Simulation summary

[rigid-ion Morse (force field)] tetragonal SnSi₃O₈ [P-4m2, No. 115]: average volume per atom = 20 Å^3/atom
[PET-OMat-S (machine-learned potential)] rhombohedral PtCoNi₂Si₈ [R3m, No. 160], at 6 GPa: average volume per atom = 13 Å^3/atom
[LAK] tetragonal tungsten silicide [I4/mmm, No. 139], under biaxial strain of -3.6% in the (001) plane: average volume per atom = 13 Å^3/atom; vs expt.: unstrained WSi2 (I4/mmm): volume 13.48 Å³/atom (diffraction)
[PET-OMat-S (machine-learned potential)] tetragonal FeMnNi [I4mm, No. 107] (remark: not the ground state): average volume per atom = 11 Å^3/atom